Calculated properties

crystal	symmetry	case	functional	remark	highest-frequency Γ mode without LO–TO splitting [cm⁻¹]	expt.
CdHg5S2Se4	P1	-	PBEsol	without LO-TO splitting	265	-
AlSr₃O	Pm3̄m	-	PBEsol	without LO-TO splitting	233	-
ZnLuLi	P6̄2m	-	r2SCAN	without LO-TO splitting	411	-
Ga₃GdO₆	R3	+1.2% strain applied along the [0001] axis	PET-OMat-S (machine-learned potential)	without LO-TO splitting	626	-
alpha-MgSO₄	-	under 7.5 GPa pressure	PBEsol	without LO-TO splitting	1281	MgSO4 (Pnma) at ambient pressure: highest zone-centre phonon 1256 cm⁻¹ (powder, Raman spectroscopy)
CdMg2S2Se	Cmc21	-	PBEsol	without LO-TO splitting	342	-
LaYCu2Ga6	Amm2	-	r2SCAN	without LO-TO splitting	256	-
Sn3O4	P21/c	+2% uniaxial strain along [001]	r2SCAN+rVV10	without LO-TO splitting	713	Sn3O4 (monoclinic, P21/c): highest zone-centre phonon 700 cm⁻¹ (film, 295 K, Raman)
AlAuTe₂	I4̄2d	-	PBEsol	without LO-TO splitting	307	-
AgCu₂Ir₂	C2/m	-	HSE06	without LO-TO splitting	218	-
ScO₂	P1̄	-	PBEsol	without LO-TO splitting	1041	-
Si₄CGe₃	Amm2	-	PBEsol	without LO-TO splitting	641	-
PbZnCu₂S₄	I4̄2m	-	r2SCAN	without LO-TO splitting	315	-
ordered In₀.₂Ga₀.₈P	R3m	-	GFN1-xTB (tight binding)	without LO-TO splitting	368	-
Pb2O3	P21/c	+2% uniaxial strain along [100]	PBEsol	without LO-TO splitting	547	-
InFrTe₂	P6₃/mmc	-	PET-MAD-S 1.6 (machine-learned potential)	without LO-TO splitting	152	-